formula & space group & system & functional & calculated band gap [eV] & observed \\
\hline
NaPtPS4 & I4/mcm, no. 140 & - & B1WC & 2.57 & - \\
CdZnSSe & P-4m2 & on the lattice of MgZnSSe & hybrid DFT (HSE06) & 2.26 & Cd0.5Zn0.5S0.5Se0.5 (wurtzite, P63mc): band gap 2.45 eV (film, 300 K, optical transmission) \\
Nb2MoO8 & P1 & - & DFT (LDA) & 1.50 & - \\
barium strontium arsenide Ba2SrAs2 & P-3m1, no. 164 & - & HSE12 & 1.15 & - \\
ordered Sn0.25Si0.75 & P-4m2, no. 115 & - & HISS & 0.96 & - \\
Ir3SnPb2 intermetallic & R32, no. 155 & - & r²SCAN+SOC & 0.00 & - \\
NbAu2Ga intermetallic & Cmmm, no. 65 & - & vdW-DF-C09 & 0.00 & - \\
Pb3CdS2Se2 & R3m, no. 160 & [11-20]–[1-100] shear strain: +3.6% & hybrid DFT (HSE06) & 0.98 & - \\
BaPtS6 & P-1 & - & MS0 & 1.96 & - \\
Ag2GeTe3 & Imm2, no. 44 & with the lattice vectors of Ag2SiTe3 & hybrid DFT (HSE06) & 0.00 & unstrained Ag2GeTe3 (phase not stated): band gap 0.25 eV (electrical) \\
KHf2N3 & P-3m1 & - & rSCAN & 1.92 & - \\
Ga3AlBP5 & Imm2, no. 44 & - & hybrid DFT (HSE06) & 1.47 & - \\